DFT results

With PBE, we obtain for VFePt₂ (P4/mmm) a largest site-resolved magnetic moment of 3.00 μ_B, a net magnetization of 0.00 T, a modulus of the electron spin polarization P(EF) of 0.0 % and an energy of the lowest non-ferromagnetic order relative to the ferromagnetic state of -21 meV per magnetic atom.

With r2SCAN, we obtain for NaSr₃RuO₆ (R3̄c) a largest site-resolved magnetic moment of 1.58 μ_B, a net magnetization of 0.00 T and an energy of the lowest non-ferromagnetic order relative to the ferromagnetic state of -21 meV per magnetic atom.

With r2SCAN+U, we obtain for MnZrCl₆ (R3̄) a largest site-resolved magnetic moment of 4.49 μ_B, a net magnetization of 0.00 T and an energy of the lowest non-ferromagnetic order relative to the ferromagnetic state of -1 meV per magnetic atom.

With r2SCAN+U, we obtain for NiCoMnF₆ (P4₂nm) a largest site-resolved magnetic moment of 4.24 μ_B, a net magnetization of 0.00 T and an energy of the lowest non-ferromagnetic order relative to the ferromagnetic state of -22 meV per magnetic atom.

With PBE, we obtain for Eu2OsIr3Si4 (P-4m2) a largest site-resolved magnetic moment of 6.61 μ_B, a net magnetization of 0.00 T, a modulus of the electron spin polarization P(EF) of 0.0 % and an energy of the lowest non-ferromagnetic order relative to the ferromagnetic state of -1 meV per magnetic atom.

Calculations on GdPd2S (Cmcm) with r2SCAN yield a largest site-resolved magnetic moment of 6.99 μ_B, a net magnetization of 0.00 T, a modulus of the electron spin polarization P(EF) of 0.0 % and an energy of the lowest non-ferromagnetic order relative to the ferromagnetic state of -2 meV per magnetic atom.

With r2SCAN+rVV10, we obtain for NaCuCr₂Se₄ (R3m) (remark: the magnetic order is undecided) a largest site-resolved magnetic moment of 2.96 μ_B, a net magnetization of 0.00 T and an energy of the lowest non-ferromagnetic order relative to the ferromagnetic state of -1 meV per magnetic atom.

With r2SCAN, we obtain for MnPd₂O₃ (Ama2) a largest site-resolved magnetic moment of 3.83 μ_B, a net magnetization of 0.00 T and an energy of the lowest non-ferromagnetic order relative to the ferromagnetic state of -46 meV per magnetic atom.

With PBEsol, we obtain for TcMnIr₂ (Pmma) a largest site-resolved magnetic moment of 2.21 μ_B, a net magnetization of 0.00 T, a modulus of the electron spin polarization P(EF) of 0.0 % and an energy of the lowest non-ferromagnetic order relative to the ferromagnetic state of -163 meV per magnetic atom.

With r2SCAN, we obtain for SmFeO₃ (R3c) (remark: 4f moments left out) a largest site-resolved magnetic moment of 3.77 μ_B, a net magnetization of 0.00 T and an energy of the lowest non-ferromagnetic order relative to the ferromagnetic state of -315 meV per magnetic atom. Experiment gives SmFeO3 (Pnma) a saturation magnetisation of 0.0084 T (orthoferrite, weak net moment).

Calculations on Fe₄ZrN₅ (P3m1) with r2SCAN yield a largest site-resolved magnetic moment of 3.27 μ_B, a net magnetization of 0.00 T and a modulus of the electron spin polarization P(EF) of 0.0 %.

Calculations on Ba₂Fe₂O₅ (C2/c) with r2SCAN+rVV10 yield a largest site-resolved magnetic moment of 3.54 μ_B, a net magnetization of 0.00 T and an energy of the lowest non-ferromagnetic order relative to the ferromagnetic state of -365 meV per magnetic atom. When BaFeO2.5 (monoclinic vacancy-ordered perovskite, P21/c) is measured, the ordered moment is 4.2 μB (for Fe, 300 K, neutron powder diffraction).